{"formula": "Cu2SnTe3", "sg": "Cc, no. 9", "case": "Cc order", "xc": "r2SCAN", "cell volume per atom [Å^3/atom]": 29}
{"formula": "KLiCrO4", "sg": "I-4, no. 82", "case": "+2% biaxial strain in the (001) plane", "xc": "PBEsol", "cell volume per atom [Å^3/atom]": 18, "lab value": "unstrained KLiCrO4 (Pna21): volume 15.01 Å³/atom (diffraction)"}
{"formula": "NaAgTlAlS4", "sg": "I-4", "xc": "PBEsol", "cell volume per atom [Å^3/atom]": 24}
{"formula": "alpha-KrF2", "sg": "I4/mmm", "case": "at 2 GPa", "xc": "vdW-DF2", "cell volume per atom [Å^3/atom]": 18}
{"formula": "Ti2CN", "sg": "C2/m", "case": "+1.5% uniaxial strain along [100]", "xc": "GFN1-xTB (tight binding)", "cell volume per atom [Å^3/atom]": 10}
{"formula": "LiCuAg2Cl4", "sg": "Pmm2, no. 25", "xc": "LDA", "cell volume per atom [Å^3/atom]": 21}
{"formula": "InBiS2", "sg": "R-3m, no. 166", "xc": "PBEsol", "cell volume per atom [Å^3/atom]": 25}
{"formula": "Sc2AuIn3", "sg": "P3m1", "xc": "PBEsol", "cell volume per atom [Å^3/atom]": 22}
{"formula": "PtV2Ge4", "sg": "R-3m, no. 166", "xc": "PBEsol", "remark": "doubtful: it relaxed to a cell whose proportions differ from the given one's by over 8%", "cell volume per atom [Å^3/atom]": 16}
{"formula": "ZrGeSi2O8", "sg": "Pm, no. 6", "xc": "PBEsol", "cell volume per atom [Å^3/atom]": 9}
{"formula": "L12 NbRu3", "case": "-1.2% uniaxial strain along [110]", "xc": "PET-OMat-S (machine-learned potential)", "cell volume per atom [Å^3/atom]": 15}
{"formula": "Ru", "sg": "Fm-3m", "case": "-1% biaxial strain in the (111) plane", "xc": "EAM (force field)", "cell volume per atom [Å^3/atom]": 14, "lab value": "unstrained Ru (P63/mmc): volume 13.55 Å³/atom (diffraction)"}
{"formula": "C8H6N2O2S4", "sg": "P-1", "case": "at 0.5 GPa", "xc": "HSE06+D3", "cell volume per atom [Å^3/atom]": 12, "lab value": "C8H6N2O2S4 (P-1) at ambient pressure: volume 12.81 Å³/atom (298 K, diffraction)"}
{"formula": "ordered In0.5Ga0.5Se0.5Te0.5", "sg": "R3m, no. 160", "xc": "PET-OMAD-S+D3(BJ) (machine-learned potential)", "cell volume per atom [Å^3/atom]": 28}
{"formula": "MoIrCo6", "sg": "P4/mmm, no. 123", "xc": "OFR2", "cell volume per atom [Å^3/atom]": 11}
{"formula": "La2Au6Zn", "sg": "P-3m1, no. 164", "xc": "vdW-DF3-opt2", "cell volume per atom [Å^3/atom]": 21}
{"formula": "MnFe3C4", "sg": "Pmm2, no. 25", "xc": "r2SCAN", "cell volume per atom [Å^3/atom]": 8}
{"formula": "Ba4Au2BiP", "sg": "Pmmm, no. 47", "xc": "MACE-MPA-0 (machine-learned potential)", "cell volume per atom [Å^3/atom]": 34}
{"formula": "15R-ZnS", "xc": "PET-OMat-S (machine-learned potential)", "cell volume per atom [Å^3/atom]": 20, "lab value": "volume 19.85 Å³/atom (15-layer polytype, diffraction)"}
{"formula": "YBO2Se", "sg": "Cmc21", "case": "+2.4% uniaxial strain along [010]", "xc": "PBEsol", "cell volume per atom [Å^3/atom]": 19}
{"formula": "cubic perovskite PbHfO3", "xc": "r2SCAN", "cell volume per atom [Å^3/atom]": 14, "lab value": "PbHfO3 (Pbam): volume 14.12 Å³/atom (diffraction)"}
{"formula": "Pt2MoTeSe5", "sg": "Cm", "xc": "r2SCAN", "remark": "doubtful: it relaxed to a cell whose proportions differ from the given one's by over 8%", "cell volume per atom [Å^3/atom]": 24}
{"formula": "Y2NiPdAs2", "sg": "Pmc21, no. 26", "case": "-0.8% uniaxial strain along [010]", "xc": "PBEsol", "cell volume per atom [Å^3/atom]": 19}
{"formula": "InGa6As3Sb4", "sg": "R3m, no. 160", "case": "-1% biaxial strain in the (0001) plane", "xc": "r2SCAN", "cell volume per atom [Å^3/atom]": 27}
{"formula": "Zr3Au2In", "sg": "P4/mmm, no. 123", "case": "+1% uniaxial strain along [001]", "xc": "PBEsol", "cell volume per atom [Å^3/atom]": 20}
{"formula": "In3S4", "sg": "P-43m, no. 215", "xc": "HSE12s", "cell volume per atom [Å^3/atom]": 28, "lab value": "In3S4 (Fd-3m): volume 22.02 Å³/atom (diffraction)"}
{"formula": "NaGaO2", "sg": "R-3m, no. 166", "xc": "PBEsol", "cell volume per atom [Å^3/atom]": 12, "lab value": "NaGaO2 (Pna21): volume 13.12 Å³/atom (diffraction)"}
{"formula": "Cu2PtNiAl4", "sg": "P4/mmm, no. 123", "xc": "r²SCAN+rVV10", "cell volume per atom [Å^3/atom]": 13}
{"formula": "La2TiN2Te2", "sg": "I4/mmm, no. 139", "xc": "PET-OMAD-S (machine-learned potential)", "cell volume per atom [Å^3/atom]": 21}
{"formula": "MgAl2ZrO6", "sg": "P-3m1, no. 164", "xc": "r2SCAN", "cell volume per atom [Å^3/atom]": 11}
{"formula": "ordered Ta0.375Nb0.625N", "sg": "P3m1, no. 156", "xc": "MACE-MPA-0 (machine-learned potential)", "cell volume per atom [Å^3/atom]": 11}
{"formula": "Zr2Si", "sg": "Pnma, no. 62", "case": "-1.2% biaxial strain in the (001) plane", "xc": "PET-MAD-S 1.6 (machine-learned potential)", "cell volume per atom [Å^3/atom]": 20, "lab value": "unstrained Zr2Si (I4/mcm): volume 19.39 Å³/atom (diffraction)"}